tetragonal K2Na2OI2 [I4/mmm, #139] by DFT (PBEsol) => theoretical band gap 1.42 eV
orthorhombic Pb2ZrTiO6 [Pmm2, #25], biaxially strained by -2.25% in the (001) plane, cell otherwise fixed by rev-vdW-DF2 => theoretical band gap 2.27 eV
AuTeI [P21/c], +1.5% biaxial strain in the (010) plane by DFT-LDA (remark: doubtful: it includes the strain energy of another functional's geometry) => energy relative to the unstrained cell 4.271 meV/atom
body-centered cubic K by DFT-LDA => volume 64.0 Å³ per atom [measured: volume = 71.77 Å³/atom (66 K, diffraction)]
MgSn3Zn2O6 [P3m1] by rVV10 (remark: doubtful) => hole mass (harmonic mean over directions) 3.318 m_e
rhombohedral PbSi3C2Ge2 [R3m, #160] by DFT-LDA => volume 16.1 Å³ per atom
GeSi4C4Sn [P3m1] by r2SCAN meta-GGA => energy of formation 0.20 eV per atom
hexagonal Ti3Co3Ge2Si [P-6, #174] by WC => density of states within about 0.2 eV of the Fermi level 0.767 states/eV per atom
orthorhombic LiCoHfO4 [Imma, #74] by PBE+U => largest spin moment on one atom 0.000 μB
rhombohedral Fe3SeO6 [R3, #146], cell parameters taken from Fe3SO6 by rSCAN => largest spin moment on one atom 3.888 μB
monoclinic NbVN2 [Cm, #8] by rev-vdW-DF2 (remark: doubtful: it includes the strain energy of another functional's geometry) => energy relative to the Pmm2 order -9.731 meV/atom
tetragonal LiOH [P4/nmm, #129], [100] axis strained uniaxially by +0.75% by HSE06@PBE => theoretical band gap 6.13 eV
orthorhombic CdZnSnO4 [Pmma, #51], +1.6% isotropic strain within the (001) plane by HSE06@PBE => theoretical smallest direct gap 1.954 eV
NiAs-type MnTe, [1-100] axis strained uniaxially by +1% by DFT (PBE) => net moment 0.00 μB per atom
SnSi4C5 [P3m1], +3% uniaxial strain along [1-100] by GFN1-xTB (tight binding) => theoretical band gap 1.79 eV
tetragonal Fe5Co6Pt2Ni [P4mm, #99] by EAM (force field) => lowest optical phonon at the zone centre (negative if imaginary) 50.30 cm⁻¹
ZrSi2O6 [C222] by DFT (PBE) => energy of formation -2.95 eV per atom
In2TaVO8 [Amm2], +2.4% uniaxial strain along [010] by DFT (PBEsol) => longest distance from Ta to its first shell of neighbours 1.906 Å, mean transverse strain -1.154 %
trigonal CaCdSnH2 [P3m1, #156] by DFT (PBEsol) => elastic constant C44 24.72 GPa
NaCuH2S2 [Pccm], +0.5% biaxial strain in the (010) plane by r2SCAN meta-GGA (remark: doubtful) => hole mass (harmonic mean over directions) 1.666 m_e
beta-tin Si [I41/amd], -1.2% uniaxial strain along [110] by r2SCAN meta-GGA => theoretical band gap 0.00 eV [measured: unstrained Si (phase not stated): band gap = 1.1 eV (indirect, bulk)]
hexagonal perovskite RbNiCl3, -3% isotropic strain within the (0001) plane by DFT (PBEsol) => lattice constant a 6.669 Å, lattice constant c 5.871 Å, density 3.679 g/cm³, mean distance to the nearest neighbour 2.555 Å, shortest distance from Ni to its first shell of neighbours 2.360 Å, longest distance from Ni to its first shell of neighbours 2.360 Å [measured: unstrained RbNiCl3 (P63/mmc): a = 6.93, c = 5.89 Å (20 K, indexing of a neutron Laue pattern)]
monoclinic GeSi5 [Cm, #8] by r2SCAN meta-GGA => lattice constant a 10.79 Å, lattice constant b 3.855 Å, lattice constant c 12.72 Å, density 2.677 g/cm³, mean distance to the nearest neighbour 2.352 Å, β of the conventional cell 90.62 °
monoclinic Sr6Ru2ZnO12 [C2/m, #12], under 3 GPa pressure by DFT (PBE) => volume 13.7 Å³ per atom
hexagonal Na2OsSe4 [P-62m, #189] by DFT (PBE) => density of states within about 0.4 eV of the Fermi level 0.648 states/eV per atom
tetragonal Ba2ZrTiO6 [P4mm, #99] by HSE06 hybrid DFT => theoretical band gap 3.12 eV [measured: Ba2ZrTiO6 (alloy, Pm-3m): band gap = 3.3 eV (diffuse reflectance)]
trigonal AlInGa2O6 [P-3m1, #164], -1.5% isotropic strain within the (10-10) plane by DFT (PBE) => energy relative to the unstrained cell 3.901 meV/atom, mean in-plane stress, positive in tension -3.645 GPa
trigonal Ti2WMoS8 [P3m1, #156] by DFT (PBE) => density of states within about 0.4 eV of the Fermi level 0.201 states/eV per atom
rhombohedral In2Ga2P3As [R3m, #160] by rSCAN => mean electron mass 0.08 electron masses
Bi2Mn2Fe2O9 [P21/c] by r2SCAN meta-GGA => net moment 0.00 μB per atom
rhombohedral CuCoNi2 [R-3m, #166] by EAM (force field) => lowest optical phonon at the zone centre (negative if imaginary) 94.11 cm⁻¹
rhombohedral Bi2Sb2S3Se3 [R3m, #160], under 2 GPa pressure by PET-OMat-S+D3(BJ) (machine-learned potential) => volume 24.8 Å³ per atom